1. BaPbHf2O6 in Amm2: SevenNet-0 (machine-learned potential) wavenumber of the lowest-lying optical phonon at the Brillouin zone centre (negative if imaginary) 29.71 cm^-1
2. La2Sc2InN5 in C2/m: LDA average nearest-neighbor distance at the 6-coordinate La site 2.504 Å
3. Al5Co2MnPtNi in Pm: SevenNet-l3i5 (machine-learned potential) mean atomic volume 13 A^3/atom
4. HfTiZr2O8 in I-42m, +2.25% biaxial strain in the (001) plane, other dimensions held: B3LYP calculated minimum direct band gap 5.357 eV
5. GaCuS2 in P3m1, -1% biaxial strain in the (0001) plane: PBE+D3 strain energy per atom 1.791 meV per atom, average of the two in-plane principal stresses (tension taken as positive) -1.500 GPa
6. CoRuMo2Ta4 in R-3m, +1% biaxial strain in the (0001) plane: PBEsol density of states within about 0.2 eV of the Fermi energy 0.468 states/eV per atom, DOS spin polarization near E_F 43.40 %, largest local spin magnetic moment μ_spin 1.038 μB, strain energy per atom 3.574 meV per atom, average of the two in-plane principal stresses (tension taken as positive) 3.936 GPa
7. Fe3Pt6Ni2Ag in C2/m, -2.4% biaxial strain in the (010) plane: PBE density of states within about 0.4 eV of the Fermi energy 0.900 states/eV per atom, DOS spin polarization near E_F -49.66 %, largest local spin magnetic moment μ_spin 3.171 μB, strain energy per atom 18.66 meV per atom, average of the two in-plane principal stresses (tension taken as positive) -8.560 GPa
8. BiKS2 in R-3m: PBE wavenumber of the lowest-lying optical phonon at the Brillouin zone centre (negative if imaginary) 61.94 cm^-1
9. Al3Ga3P5As in Pmm2, +0.5% uniaxial strain along [100]: GFN1-xTB (tight binding) mean atomic volume 22 A^3/atom
10. body-centered cubic W: LDA bulk modulus B_0 345 GPa; vs experiment: bulk modulus = 324 GPa
11. AlAsS2Se2 in P-4, -2% uniaxial strain along [110]: PBE+D3(BJ) c 8.420 Å, mass per unit volume 3.453 g/cm3, mean NN distance 2.287 Å, minimum first-shell distance around Al 2.275 Å, d_max from Al to its first coordination shell 2.416 Å, mean transverse normal strain 0.971 %
12. zinc-blende AlAs in F-43m: LDA+SOC (remark: doubtful: it includes the strain energy of another functional's geometry) total energy per atom referenced to the wurtzite (B4) structure -5.21 meV per atom
13. LiGa3 in Pm-3m, -1.6% biaxial strain in the (111) plane: PET-OMAD-S (machine-learned potential) strain energy per atom 2.004 meV per atom, average of the two in-plane principal stresses (tension taken as positive) -1.399 GPa
14. SnGe3Si2N8 in Pm, +3.6% biaxial strain in the (001) plane: PBE strain energy per atom 23.01 meV per atom, average of the two in-plane principal stresses (tension taken as positive) 7.955 GPa
15. W2Mo2S3Se5 in P3m1, -0.8% biaxial strain in the (0001) plane: PBE calculated E_g 0.6 eV
16. Ni2CoSi6 in P-3m1, +2.4% uniaxial strain along [0001]: PBEsol mean atomic volume 13 A^3/atom
17. Cu2Ni in Fm-3m: TPSS mean atomic volume 13 A^3/atom
18. Ti3SiC4 in P-43m, on the lattice of Sn3SiC4: SCAN calculated minimum direct band gap 0.854 eV
19. MnPtPdNi in Pmmm: PW91 density of states within about 0.2 eV of the Fermi energy 0.871 states/eV per atom, ⟨v_F⟩ 3.477 10⁵ m/s, DOS spin polarization near E_F -21.07 %, largest local spin magnetic moment μ_spin 3.856 μB
20. cubic ZrN: SCAN density of states within about 0.2 eV of the Fermi energy 0.324 states/eV per atom, ⟨v_F⟩ 10.41 10⁵ m/s
21. cadmoselite (CdSe), -0.75% biaxial strain in the (0001) plane: Stillinger-Weber (force field) (remark: without LO-TO splitting) top zone-centre optical mode 262 cm^-1
22. Ge2N2O in Cmc21, -1.5% uniaxial strain along [001], other dimensions held: PBEsol m_e* 0.32 mₑ
23. CuAuCsCl3 in Ama2: PET-MAD-S 1.6 (machine-learned potential) formation enthalpy -1.0 eV/atom
24. NaBiS2 in R-3m, -1.6% biaxial strain in the (0001) plane: PW91 calculated E_g 1.6 eV; vs experiment: NaBiS2 (alloy, Fm-3m): band gap = 1.4 eV (nanostructure, optical absorption)